First-principles data

When sodium gadolinium tetrafluoride (NaGdF4) (space group I41/a) is calculated with GGA-PBE, the maximum local magnetic moment is 6.83 μ_B, the spontaneous magnetization is 0.94 T and the FM stabilisation energy against the most favourable competing order is 0.0 meV per magnetic atom.

We ran r²SCAN on trilithium heptaphosphide (Li3P7) (space group R3c) and found that its density is 1.68 g cm⁻³, its energy above the lowest-energy combination of other phases is 43 meV per atom and its cohesive energy is 3.24 eV per atom.

When Cs2BaBr4 (space group I-42d) (gap: HSE06, wavelength: 589, thickness: 500) is calculated with r²SCAN+rVV10 with independent particles and HSE06's gap, at long wavelengths, the static refractive index in the independent-particle approximation is 1.77 and the long-wavelength birefringence in the independent-particle approximation is 0.012.

We ran HSE on Ni(ClO4)2 (space group R-3) and found that its calculated bandgap is 5.53 eV.

When CaGa2O(BO3)2 (space group R32) is calculated with r²SCAN, the magnetization M is 0.00 Bohr magnetons per atom.

We ran HSEsol on RbCdSb (space group P63/mmc) and found that its cell volume per atom is 36.2 Å³ per atom.

When Cs2GdInO4 (space group P21) is calculated with r²SCAN, the cell volume per atom is 22.8 Å³ per atom.

When K5CuSb2 (space group R-3m) is calculated with r²SCAN+rVV10, the enthalpy of formation is -0.48 eV per atom.

We ran GGA-PBE on MgNb2Co3Sb3 (space group Cc) and found that its density is 7.79 g cm⁻³, its energy above the lowest-energy combination of other phases is -56 meV per atom and its cohesive energy is 4.70 eV per atom.

We ran r²SCAN+U on Co2O(PO4) (space group P-1) and found that its magnetization M is 0.00 Bohr magnetons per atom.

We ran HSEsol on K2MgSnSe4 (space group I-42m) and found that its calculated bandgap is 2.92 eV.

When N2S3Cl2 (space group P21) is calculated with r²SCAN+D4, the density is 2.10 g cm⁻³ and the energy above the lowest-energy combination of other phases is 335 meV per atom.

We ran r²SCAN+rVV10 on In2Po2Te (space group Cc) and found that its shear modulus G is 11.9 GPa and its modulus of elasticity in tension is 30.7 GPa.

We ran r²SCAN+U on BaWF6 (space group C2/m) and found that its enthalpy of formation is -3.34 eV per atom.

We ran HSEsol on K2CuAuCl6 (space group I4/m) and found that its magnetization M is 0.00 Bohr magnetons per atom.

When Ba2CuAlS4 (space group Fddd) is calculated with GGA-PBE, the magnetization M is 0.00 Bohr magnetons per atom.

When KNaAg2(CO3)2 (space group P1) is calculated with r²SCAN, the magnetization M is 0.00 Bohr magnetons per atom.

We ran r²SCAN+rVV10 on Re3S4Br (space group P-1) and found that its calculated bandgap is 1.36 eV. As measured, Re3S4Br (phase not stated) has a band gap of 1.7 eV (probable indirect transition, photocurrent action spectrum).

We ran r²SCAN+rVV10 on lithium hexahydroxyplatinate (Li2Pt(OH)6) (space group P-31m) and found that its cell volume per atom is 7.3 Å³ per atom.

We ran r²SCAN on RaMg2FeH8 (space group P-3m1) and found that its bulk elastic modulus is 54 GPa.

When Li4BeO3 (space group C2221) is calculated with HSE, the calculated minimum direct band gap is 7.23 eV.

When Rb2HgI4 (space group P21) is calculated with r²SCAN+rVV10, the enthalpy of formation is -1.14 eV per atom.

When β-Ni3Sb (space group Fm-3m) is calculated with r²SCAN, the cell volume per atom is 12.6 Å³ per atom. In experiments on Ni3Sb (Pmmn), the volume is 13.02 Å³/atom (diffraction).

We ran HSE on CsGa3 (space group I-4m2) and found that its calculated minimum direct band gap is 0.72 eV.